First-principles data

[PBE] L10 PdHg: minimum optical phonon frequency ω_min at the Γ point (imaginary modes negative) = 110.5 1/cm
[PBE] LiScF₄ in R3̄m, at 3 gigapascals: mean atomic volume = 11.0 Å³/atom
[PW91] NaBiTi₂O₆ in P4mm, (001) biaxial strain, ε = +1% (remark: doubtful): effective mass of electrons = 0.88 m_e
[PBEsol] InAl₄BN₆ in P3m1: theoretical energy band gap = 1.20 eV
[SevenNet-l3i5 (machine-learned potential)] zincblende HfC in F4̄3m: K0 = 156 GPa; vs experiment: HfC (Fm-3m): bulk modulus = 241 GPa (298 K)
[HSE06] SrTiO₃ in P6₃/mmc, uniaxial strain ε = -1% along [11̄00]: theoretical energy band gap = 3.37 eV; vs experiment: unstrained SrTiO3 (cubic perovskite, Pm-3m): band gap = 3.3 eV (indirect, approximate)
[PBE] CdTaO₃ in Pm3̄m: theoretical density = 8.671 g cm⁻³, mean nearest-neighbour distance = 2.181 angstrom, cell length a = 4.028 angstrom, mean distance between the cadmium site and the 12 closest atoms = 2.849 angstrom
[LDA] AgCu3Ni2Sn2 in Amm2, at 4 GPa: density of states within about 0.2 eV of the Fermi energy = 0.414 states/eV per atom
[LDA] NaVSeS in P6̄m2 (remark: without LO-TO splitting): highest-frequency Γ mode without LO–TO splitting = 451 1/cm
[PBEsol] NbW₂S₅Se, freestanding sheet (remark: doubtful): E_vac − EF = 5.66 eV
[PBE+D3(BJ)] Sb₂Te₃ in R3̄m, (0001) biaxial strain, ε = +3%: mean atomic volume = 32.3 Å³/atom; vs experiment: unstrained Sb2Te3 (R-3m): volume = 31.97 Å³/atom (302 K, diffraction)
[PBEsol] MoAg in Cmmm, uniaxial strain ε = +2.4% along [100]: longest Ag–neighbour distance in the first coordination sphere = 3.492 angstrom, average Poisson strain = -1.184 %